How well do first-principles methods describe Na15Sn4 (I-43d)?

Volume
- expt.: 29.85 Å³/atom (diffraction)
- calculated, r2SCAN: 29.35 Å³/atom